Simulation summary

formula	space group	case	observed	functional	result
Si3C2	Cm	+1.6% biaxial strain in the (001) plane, other dimensions held	-	r²SCAN	lowest optical phonon at the zone centre (negative if imaginary) 166.3 cm⁻¹
TaNiCo2Cu2	Imm2, no. 44	-	-	optB88-vdW	calculated band gap 0.00 eV
wurtzite ZnO	P63mc	-1% biaxial strain in the (10-10) plane	unstrained ZnO (P63mc): volume = 11.90 Å³/atom (293 K, diffraction)	PBEsol+U	volume 10.5 Å³ per atom
LaNi2Ge2	I4/mmm, no. 139	-	-	r2SCAN+SOC	density of states within about 0.2 eV of the Fermi level 0.775 states/eV per atom